Within PBE0, rhombohedral Pb₄S₃Se in R3̄m is found to have a calculated smallest valence-to-conduction band gap at the same k-point of 1.245 eV.
pyrargyrite silver orthothioantimonite in R3c (-2.4% biaxial strain in the (0001) plane) was studied in PET-OMAD-S+D3(BJ) (machine-learned potential), where its atomic volume equals 19.7 A^3/atom. In the lab, unstrained Ag3SbS3 (R3c) shows a volume of 21.94 Å³/atom (diffraction).